HfSn4Se10 in P-3m1 by rVV10 => V/N 27 Å3/atom
K$_{2}$O$_{4}$SiSr in I$\bar{4}$2m by HSE06 => V/N 17 Å3/atom
Al$_{5}$Ru in Pmmm by LDA => V/N 15 Å3/atom
Bi$_{2}$CaO$_{6}$ in P$\bar{3}$1m by r2SCAN => V/N 15 Å3/atom
B$_{2}$CaS$_{4}$ in Cccm by r2SCAN => V/N 18 Å3/atom
GaMnPtRh in F$\bar{4}$3m by r2SCAN => V/N 14 Å3/atom
monoclinic Ba$_{2}$BiO$_{6}$Ta, uniaxial strain ∥ [001]: +1% by PET-OMat-S (machine-learned potential) => V/N 16 Å3/atom
C$_{5}$Si$_{3}$Ta$_{2}$ in P3m1 by MACE-MPA-0 (machine-learned potential) => V/N 12 Å3/atom
La$_{5}$O$_{12}$Sc$_{2}$Y in P1 by HSE06 => V/N 16 Å3/atom
BMg$_{3}$N$_{3}$ in P4/mmm, at 4 GPa by HSE06 => V/N 10 Å3/atom [experimental value: BMg3N3 (P63/mmc) at ambient pressure: volume 12.46 Å³/atom (diffraction)]
CdI2-type GeI$_{2}$, -0.75% (0001) biaxial strain by rVV10 => V/N 36 Å3/atom [experimental value: unstrained GeI2 (P-6m2): volume 32.94 Å³/atom (diffraction)]
LaO in I$\bar{4}$3m by PBEsol => V/N 25 Å3/atom